First-principles data

compound; symmetry; case; expt.; method; remark; result
InTaSe₂; P6̄m2, no. 187; -; -; MACE-MPA-0 (machine-learned potential); -; volume 24 Å³ per atom
ordered KCl₀.₅I₀.₅; C2/m, no. 12; -; -; DFT-LDA; -; formation energy -1.9 eV per atom
ordered In₀.₅Al₀.₅As; Pmc2₁, no. 26; -; -; GGA-PBEsol; -; "density 4.785 g/cm³; mean distance to the nearest neighbour 2.497 Å; lattice constant a 4.142 Å; lattice constant b 7.171 Å; lattice constant c 6.815 Å; mean distance from Al to its 4 nearest neighbours 2.466 Å"
Ni₂BaAsP; Cmmm, no. 65; 1 + 1 superlattice; -; r²SCAN; doubtful: it includes the strain energy of another functional's geometry; formation energy -0.8 eV per atom
PtSSe; -; 2D form, two layers, parallel, Se over Se; -; DFT-LDA; doubtful; electron affinity 5.6 eV
WO3; P4/nmm; -; volume 13.83 Å³/atom (diffraction); GGA-PBE; -; volume 14 Å³ per atom
TaScO₄; Cmmm, no. 65; -; -; r²SCAN; -; volume 12 Å³ per atom
Li₃OCl; Pm3̄m, no. 221; -; -; r²SCAN; -; volume 11 Å³ per atom
HfGeSi₄C₆; P3m1, no. 156; 2 + 2 superlattice; -; GGA-PBEsol; -; hole mass (harmonic mean over directions) 0.640 m_e
In2PSb; R3m; -; -; SevenNet-0 (machine-learned potential); -; "shear modulus (Hill average) 11.82 GPa; Young's modulus (Hill average) 32.16 GPa; elastic constant C11 54.32 GPa; elastic constant C12 29.09 GPa; elastic constant C13 28.93 GPa; elastic constant C33 62.48 GPa"
WS2; -; sheet, two layers, turned 180°, S over S; -; DFT-LDA; -; ionization potential 5.8 eV
Hf3Ti; P4/mmm; -; -; MACE-MPA-0 (machine-learned potential); -; volume 21 Å³ per atom
CrWN₂; Pmma, no. 51; -; -; GGA-PBE; doubtful; "density 11.81 g/cm³; mean distance to the nearest neighbour 2.105 Å; lattice constant a 5.521 Å; lattice constant b 2.797 Å; lattice constant c 4.804 Å; mean distance from Cr to its 6 nearest neighbours 2.103 Å"
PtSe2; -; sheet, two layers, turned 180°, Se over a deeper Se; -; PBE+D3(BJ); doubtful; ionization potential 4.9 eV
Zn₂AuPtY₂; P4mm, no. 99; 1 + 1 superlattice; -; PET-OMAD-S (machine-learned potential); -; bulk modulus 96 GPa
hcp Ir; P6₃/mmc, no. 194; -; Ir (Fm-3m): volume 14.15 Å³/atom (diffraction); SevenNet-l3i5 (machine-learned potential); -; volume 15 Å³ per atom
TaHfZr₂Ge₄; Pmmm, no. 47; 1 + 1 superlattice; -; GGA-PBE; -; volume 19 Å³ per atom
InBN₂; P3m1, no. 156; -; -; GGA-PBEsol; -; "density 6.142 g/cm³; mean distance to the nearest neighbour 1.702 Å; lattice constant a 3.040 Å; lattice constant c 5.189 Å; mean distance from In to its 4 nearest neighbours 2.077 Å"
Bi₂Te₂Se; -; 2D form; -; PET-MAD-S 1.6+D3(BJ) (machine-learned potential); -; formation energy -0.3 eV per atom
ordered Al₀.₅Ga₀.₅P₀.₂₅As₀.₅Sb₀.₂₅; Amm2, no. 38; 1 + 1 superlattice; -; PET-OMAD-S+D3(BJ) (machine-learned potential); -; formation energy -0.2 eV per atom
AgAuNbTaSc₂; Cm, no. 8; 1 + 1 superlattice; -; SevenNet-0 (machine-learned potential); -; bulk modulus 111 GPa
TaNbC; P3m1; -; -; SevenNet-0 (machine-learned potential); -; volume 14 Å³ per atom
HfZnO₃; R3̄c, no. 167; -; -; mBJ; -; computed band gap 5.5 eV
ordered CsCaBr₁.₅Cl₁.₅; P3̄m1, no. 164; 2 + 2 superlattice; -; PBE0@PBE; -; computed band gap 6.3 eV
ScLi; P4/mmm, no. 123; 1 + 1 superlattice; -; r²SCAN; -; volume 22 Å³ per atom
NaCl; -; -; -; GGA-PBE; -; mean electron effective mass 0.40 electron masses
BiSnNi₂; P3̄m1, no. 164; 4 + 4 superlattice; -; LAK; -; density of states within about 0.4 eV of the Fermi level 0.517 states/eV per atom
NbS₂; -; 2D form, two layers, turned 180°, S over S; -; rev-vdW-DF2; -; "lattice constant a 3.323 Å; mean distance to the nearest neighbour 2.476 Å; height between the outermost atoms 9.656 Å; spacing of the two layers' centres 6.519 Å"
BiNa₂SbS₃Te; Cm, no. 8; 1 + 1 superlattice; -; PET-OMat-S (machine-learned potential); -; volume 26 Å³ per atom
Hf₂PbBaO₆; P4/mmm, no. 123; -; -; GGA-PBEsol; doubtful; hole mass (harmonic mean over directions) 1.518 m_e
ordered In₀.₅Ga₀.₅S; -; 2D form, two layers, turned 180°, S over In; -; PBE+D3(BJ); doubtful; electron affinity 4.8 eV
AsSbSe₂Te; -; 2D form; -; PBE+D3(BJ); doubtful; ionization potential 5.4 eV